Simulation summary

[MACE-MPA-0 (machine-learned potential)] Ba2MnVSb4 (I-4m2), -1.5% biaxial strain in the (001) plane (remark: not the ground state): average volume per atom = 30.1 Å^3/atom
[PET-OMAD-S (machine-learned potential)] ScNbB4 (P6/mmm): formation energy = -0.92 eV per atom
[r2SCAN meta-GGA] SrMn2P2 (P-3m1): DOS within ~0.2 eV of EF = 0.596 states/eV per atom, spin polarisation in the vicinity of the Fermi level = -8.39 %, maximum local spin moment = 2.606 μB
[DFT (PBEsol)] NiSi2 (Fm-3m): average volume per atom = 13.1 Å^3/atom; vs experiment: volume = 13.17 Å³/atom (diffraction)
[MACE-MPA-0 (machine-learned potential)] TiSi2O6 (#21): formation energy = -3.03 eV per atom
[TPSS] TiMn6Al3As3 (P-6m2): net magnetic moment μ = 0.91 μB per atom
[DFT-LDA] BaSrTiSnO6 (#47): theoretical minimum direct band gap = 2.914 eV
[DFT (PBE)] VHfTaC3 (#164), -1.6% uniaxial strain along [0001]: theoretical band gap = 0.00 eV
[PET-OMAD-S+D3(BJ) (machine-learned potential)] S (#154), +1.5% biaxial strain in the (0001) plane: elastic strain energy = 1.043 meV atom⁻¹, half-trace of the in-plane stress tensor (compression negative) = 0.514 GPa
[DFT (PBE)] Sb2Te3, two-dimensional crystal, +2% biaxial strain in its plane: electron affinity χ = 4.63 eV
[PBE+D3(BJ)] Ga4TeSe2S (#156), +1% uniaxial strain along [11-20]: hole conductivity effective mass (directional harmonic mean) = 0.262 m_0, elastic strain energy = 0.567 meV atom⁻¹, stress along the uniaxial loading direction (positive for tension) = 0.786 GPa
[MACE-MPA-0 (machine-learned potential)] ZnPbPAs (#156): formation energy = 0.03 eV per atom
[DFT (PBEsol)] BiSb (#160) (remark: doubtful: so small a gap may close between the k-points): theoretical band gap = 0.02 eV
[MACE-MPA-0 (machine-learned potential)] Nb4TiC2N3 (#187): elastic modulus C44 = 65.86 GPa, Poisson's ratio (Voigt–Reuss–Hill average) = 0.350, polycrystalline longitudinal sound velocity = 8.223 km/s, transverse sound velocity vt of the polycrystalline aggregate = 3.946 km/s, Debye temperature (elastic) = 592.6 K
[DFT (PBE)] MgCdZn2O4 (#38): formation energy = -1.59 eV per atom
[DFT (PBE)] W3Mo (#10): DOS within ~0.2 eV of EF = 0.496 states/eV per atom, Fermi velocity averaged over the Fermi surface = 7.172 10⁵ m/s
[DFT (PBEsol)] ReLi2Cl6 (#148) (remark: not the ground state; doubtful: it includes the strain energy of another functional's geometry): formation energy = -1.21 eV per atom
[rev-vdW-DF2] NbReS4 (P-6m2), at 2 GPa: average volume per atom = 17.7 Å^3/atom
[DFT (PBE)] Sb2SeTe2, two-dimensional crystal, +1% biaxial strain in its plane (remark: doubtful): IP = 5.61 eV
[DFT (PBE)] PbSrTi2O6 (#225): theoretical minimum direct band gap = 1.920 eV
[DFT-LDA] MgGeN2 (#156) (remark: doubtful): hole conductivity effective mass (directional harmonic mean) = 0.496 m_0
[SCAN] BaPbSi2O6 (#38): CBM effective mass = 0.50 m_0
[MACE-MPA-0 (machine-learned potential)] TaNb7P8 (#42): formation energy = -0.99 eV per atom
[PBEsol+D3(BJ)] KLiBi2O6 (#146): average volume per atom = 13.7 Å^3/atom